Calculated properties

1. two-layer pseudowollastonite (CaO3Si): r2SCAN meta-GGA mean atomic volume 13.2 Å³/atom; vs experimental value: volume = 13.27 Å³/atom (diffraction)
2. AlCu2GaO4 in P-3m1, No. 164: r2SCAN+rVV10 mean atomic volume 10.3 Å³/atom
3. Ge2O7Sr3 in P21/c, No. 14: r2SCAN+rVV10 mean atomic volume 16.1 Å³/atom
4. AgCuCdSiTeSe3 in P1: r2SCAN+rVV10 mean atomic volume 24.9 Å³/atom
5. CSi3Ti5 in P63/mcm, No. 193: GGA-PBEsol mean atomic volume 13.5 Å³/atom
6. double perovskite InO6Sr2Ta: HSE06 hybrid DFT mean atomic volume 13.4 Å³/atom; vs experimental value: volume = 13.35 Å³/atom (diffraction)
7. CuF32K30Na in Pm-3m, No. 221, spin polarization neglected: PBE0 mean atomic volume 18.9 Å³/atom
8. N16Pa15Sn in Im-3m, No. 229: GGA-PBEsol mean atomic volume 14.8 Å³/atom
9. Fe7Rh in P-6m2, No. 187: r2SCAN meta-GGA mean atomic volume 12.5 Å³/atom
10. CSc3Sn in Pm-3m, No. 221: r2SCAN meta-GGA mean atomic volume 18.5 Å³/atom
11. Cu4InSn in F-43m, no spin: r2SCAN meta-GGA mean atomic volume 15.0 Å³/atom
12. Ba24Ge7O36(CO4) in I-4m2: r2SCANh mean atomic volume 17.0 Å³/atom
13. InSc2Se4 in Cmcm, No. 63: r2SCAN meta-GGA mean atomic volume 23.8 Å³/atom
14. As2Mg2Sr in P-3m1, No. 164: r2SCAN meta-GGA mean atomic volume 25.0 Å³/atom
15. CaAs2P in C2/m: r2SCAN meta-GGA mean atomic volume 22.4 Å³/atom
16. Li11Nb12O36 in P1, No. 1: r2SCAN meta-GGA mean atomic volume 10.8 Å³/atom